Calculated properties

[MS2] CrN12Sn4Zn7 in Pmn2_1: calculated band gap E_g = 0.7 eV
[HSE06] delafossite AlCuO2 in R-3m: calculated band gap E_g = 3.5 eV
[HSE06] columbite-type O2Sn: calculated band gap E_g = 3.1 eV [expt.: O2Sn (Pbcn): band gap = 3.74 eV (film, optical transmission)]
[HSE06] Ta9Ir8AuIn2Sn7 in I-4m2: calculated band gap E_g = 1.4 eV
[HSE06] AgNa5O18P6 in P1: calculated band gap E_g = 5.4 eV
[DD-r2SCANH with spin-orbit coupling] Mo4O15Y2 in P2_1/c: calculated band gap E_g = 6.2 eV [expt.: optical gap = 3.5 eV (roughly, from a Tauc plot for an indirect gap, at an unstated temperature, by diffuse reflectance, on a powder)]
[HSE06] V2CrMnSi in R3m: calculated band gap E_g = 0.5 eV
[HSE06] ZnAlGeN3 in C2221: calculated band gap E_g = 3.7 eV